{"formula": "α-cristobalite-like carbon dioxide", "observed": "CO2 (Pa-3): volume = 14.82 Å³/atom (150 K, diffraction)", "xc": "DFT (PBE)", "volume [A^3/atom]": 8}
{"formula": "L12 Pt3Sn", "sg": "Pm-3m, No. 221", "observed": "volume = 16.00 Å³/atom (diffraction)", "xc": "DFT (PBE)", "volume [A^3/atom]": 17}